Simulation summary

1. PbNiC2O6 in #166, at a pressure of 7.5 GPa: MACE-MPA-0 (machine-learned potential) average volume per atom 11.0 Å^3/atom
2. NiGaSe2 in #31: r2SCAN meta-GGA electronic density of states near the Fermi level (within about 0.4 eV) 0.625 states/eV per atom, ΔE relative to the I-42d configuration 25.19 meV atom⁻¹
3. C4H10N2O4 in #19: DD-RSH-CAM calculated direct band gap 9.787 eV; vs expt.: optical gap 5.1 eV (single crystal, UV-vis absorbance and diffuse reflectance edge)
4. AuPd3 in #65: PBEsol+SOC electronic density of states near the Fermi level (within about 0.2 eV) 1.554 states/eV per atom, mean magnitude of the group velocity on the Fermi surface 2.591 10⁵ m/s